DFT results

When orthorhombic Ni4PdCo3 [Pmm2] is calculated with PBEsol, the atomic volume is 11.0 Å³/atom.
We ran LDA (VWN) on anatase hafnium oxide (remark: doubtful: it includes the strain energy of another functional's geometry) and found that its total energy relative to the CaF₂-type structure is 11.36 meV per atom.
When orthorhombic NbInF8 [Amm2] is calculated with GW (G₀W₀@PBEsol), the strong optical absorption onset E_onset at 10 μm⁻¹ is 9.126 eV, the reflectance at 589 nm is 4.315 %, the index of refraction n for 589 nm light is 1.524, the 589 nm extinction coefficient is 0.000, the index of refraction n for 193 nm light is 1.633 and the 193 nm extinction coefficient is 0.000.
When monoclinic Co3Cr2Mn [C2/m] (in the MnPt2Co3 lattice) is calculated with HISS (remark: doubtful: the cell isn't fully relaxed), the D(E) averaged from about 0.2 eV below to about 0.2 eV above EF is 0.361 states/eV per atom, the DOS spin polarization near EF is -26.20 % and the largest atomic spin magnetic moment is 4.327 Bohr magnetons.
When rhombohedral CuSiSbS [R3m] is calculated with PBEsol, the ΔHf is -0.16 eV per atom.
We ran MACE-MPA-0+D3(BJ) (machine-learned potential) on orthorhombic Ag2LiCl3 [Cmmm] and found that its ω_max(Γ) of the simulation cell is 218.1 cm^-1 and its total energy with respect to the I4/mmm-ordered phase is -0.592 meV per atom.
When monoclinic LiC2O2 [C2/m] is calculated with PBEsol, the calculated VBM–CBM gap is 2.12 eV.
We ran HSE06 on U2Ni3Al [P63/mmc] and found that its magnetic moment per atom is 0.67 μB/atom.
We ran SevenNet-l3i5 (machine-learned potential) on CuO [Fm-3m] and found that its longitudinal sound velocity vl (polycrystalline) is 5.627 km/s, its shear sound speed (polycrystalline) is 2.279 km/s and its elastic Debye temperature θD is 362.6 K. Measurements on CuO (C2/c) find a Debye temperature of 390 K (calorimetric, low-temperature heat capacity).
We ran HSE06 on hexagonal CdTi2 [P6_3/mmc] and found that its B0 is 103 GPa.
When rhombohedral VMn3Ag3S8 [R-3m] (+1.5% biaxial strain parallel to (0001)) is calculated with HISS, the calculated VBM–CBM gap is 0.00 eV.
When triclinic HgAgKS2 [P1] is calculated with PBEsol, the total energy with respect to the C2/m-ordered phase is 5.659 meV per atom.